- monoclinic Zn2HfO4 (C2/m), +1% isotropic strain within the (010) plane: HSE06 (remark: without LO-TO splitting) highest-frequency Γ mode without LO–TO splitting 725 cm-1
- rhombohedral Zr2CrZn3 (R-3m): r²SCAN net magnetization 0.00 μB per atom
- orthorhombic Zn3Al (Cmmm): AM05 lowest optical phonon frequency at Γ (imaginary shown as negative) 101.3 cm-1
- tetragonal HfNb2Mo (P4/mmm): PET-OMAD-S (machine-learned potential) ΔE_f -0.03 eV atom⁻¹
- cubic MgYZnGa (F-43m): r²SCAN+D3(BJ) ΔE_f -0.44 eV atom⁻¹
- Al2B2SbAs3 (Cm): LDA computed band gap 0.00 eV
- tetragonal GaAl6BN8 (P-4m2), +1% isotropic strain within the (001) plane: r²SCAN out-of-plane strain normal to (001) -1.041 %
- orthorhombic indium vanadate (InVO4) (Cmcm), -0.75% isotropic strain within the (100) plane: r²SCAN (remark: without LO-TO splitting) highest-frequency Γ mode without LO–TO splitting 944 cm-1; vs experiment: unstrained InVO4 (Cmcm): highest zone-centre phonon = 918 cm⁻¹ (Raman)